DFT results

Calculations on ytterbium(II) chloride (YbCl₂) (space group Pbca) with B3LYP yield a volume of 27.2 Å³ per atom. In experiments on it, the volume is 25.61 Å³/atom (diffraction).
Calculations on Ta₂K₃AsSe₁₁ (space group Cc) (geometry optimized at the r²SCAN+rVV10 level) with B3LYP yield a calculated least direct gap of 2.42 eV.
Calculations on lead tetraborate (PbB₄O₇) (space group Pmn2₁) (geometry optimized with r2SCAN) with RPA yield a formation energy of -2.47 eV per atom. In experiments on PbB4O7 (Pmn21), the formation enthalpy is -2858 kJ/mol, or -2.468 eV/atom (298 K).
With PET-OMATPES (a learned potential that was trained on r2SCAN), at its own relaxed structure and not DFT's, we obtain for orpiment (arsenic(III) sulfide) a formation energy of -0.15 eV per atom. In experiments on it, the formation enthalpy is -85.8 kJ/mol, or -0.178 eV/atom (α, orpiment, 298.15 K).
With B3LYP, we obtain for Mg₂EuSb₂ (space group P3̄m1) a lattice constant a of 4.752 Å and a lattice constant c of 7.895 Å. Experiment gives Mg2EuSb2 (P-3m1) a = 4.653, c = 7.667 Å (trigonal CaAl2Si2-type, single crystal, 6.6 K, single-crystal neutron diffraction).
Calculations on otavite (CdCO3) (space group R-3c) with optB86b-vdW yield an elastic constant C33 of 99.9 GPa, an elastic constant C44 of 34.5 GPa and an elastic constant C66 of 44.2 GPa.
Calculations on AlTa₄C₃ (space group P6₃/mmc) with DFT (PBE) yield an isotropic shear modulus of 151 GPa, an isotropic Young's modulus of 373 GPa, an isotropic Poisson's ratio of 0.236, an elastic constant C11 of 439 GPa, an elastic constant C12 of 151 GPa and an elastic constant C13 of 144 GPa. In experiments on it, the shear modulus is 132 GPa (β, 413 MAX phase), the Young's modulus is 324 GPa and the Poisson's ratio is 0.23 (β).
Calculations on alpha-gadolinium dicarbide with r2SCAN0 (remark: in its own antiferromagnetic order) yield a net magnetic moment of 0.00 μB per atom.
With BEEF-vdW, we obtain for barium sulfate (BaSO₄) (space group Pnma) an elastic constant C33 of 87.0 GPa, an elastic constant C44 of 7.3 GPa and an elastic constant C66 of 17.7 GPa.
Calculations on monoclinic WCaSr₂O₆ with r2SCANh yield a calculated band gap of 4.46 eV. Experiment gives it a band gap of 3.51 eV (double perovskite, powder, optical gap quoted from earlier work).
Calculations on cubic GeTe (space group Fm-3m) with r2SCAN+rVV10 yield a cohesive energy of 3.30 eV per atom. As measured, GeTe (R3m) has a cohesive energy of 589 kJ/mol (heats of formation).
Calculations on copper(I) azide (CuN₃) (space group I4₁/a) with r2SCAN+rVV10 yield a calculated least direct gap of 1.08 eV. Experiment gives it a band gap of 4.17 eV.
With BLYP, we obtain for olivine LFP a spin moment of Fe of 3.31 μB. Experimentally, LiFePO4 (Pnma) has an ordered moment of 3.93 μB (olivine, single crystal, for Fe, 10 K, single-crystal neutron diffraction).
Calculations on hexagonal rhenium diboride with rev-vdW-DF2 yield a formation energy of -0.43 eV per atom.
Calculations on D03 triiron aluminide with AM05 yield a net magnetic moment of 1.45 μB per atom. Measurements on Fe3Al (Fm-3m) find a saturation moment per atom of 1.3 μB.
Calculations on chalcopyrite lithium indium telluride with hybrid DFT (HSE06) yield a calculated least direct gap of 2.29 eV. As measured, it has a band gap of 1.46 eV (chalcopyrite).